DFT results

rigid-ion Morse (force field) gives ZrTiO4 (space group C2/m) a volume of 13.0 Å³/atom.

HSE06 hybrid DFT gives ordered Pb5MgTe1.5Se3S1.5 (space group I4/mmm) a volume of 29.0 Å³/atom.

MACE-MPA-0 (machine-learned potential) predicts that HgCd2O3 (space group R-3m) has a volume of 15.8 Å³/atom.

DFT (PBEsol) predicts that InTa4Se4S4 (space group F-43m) has a volume of 21.5 Å³/atom.

rVV10 predicts that monoclinic tantalum(IV) telluride (space group C2/m) has a volume of 27.6 Å³/atom. As measured, it has a volume of 26.32 Å³/atom (diffraction).

PET-OMat-S (machine-learned potential) gives ordered CuCd0.5Hg1.5GaSe4 (space group C2) a volume of 26.3 Å³/atom.

PET-OMAD-S (machine-learned potential) gives Sn2Hg2Ag3CuS4Se4 (space group P1) a volume of 24.7 Å³/atom.

PET-OMAD-S (machine-learned potential) predicts that Pt2NbZr5 (space group P-4m2) has a volume of 19.0 Å³/atom.

r2SCAN meta-GGA gives barium chromate(VI) (BaCrO4) (space group Cmcm) a volume of 18.0 Å³/atom. Experimentally, BaCrO4 (Pnma) has a volume of 15.38 Å³/atom (diffraction).

MACE-MPA-0+D3(BJ) (machine-learned potential) gives Mg3Zn4CdS2Se2Te4 (space group P1) a volume of 26.7 Å³/atom.

HSE06 hybrid DFT gives Pb2Ba (space group Pnma) a volume of 38.7 Å³/atom.

DFT (PBEsol) predicts that strontium sulphite (SrSO3) (space group P21/m) has a volume of 13.9 Å³/atom.

r2SCAN meta-GGA gives TiAl3N4 (space group I4/mmm) a volume of 8.7 Å³/atom.

r²SCAN+D3(BJ) gives Bi8Te9S3 (space group Pm) a volume of 33.4 Å³/atom.

DFT (PBEsol) gives CoTi2Si2 (space group P4/mbm) a volume of 13.4 Å³/atom.

SevenNet-l3i5+D3(BJ) (machine-learned potential) gives PdLi2Br6 (space group P-31m) a volume of 24.5 Å³/atom.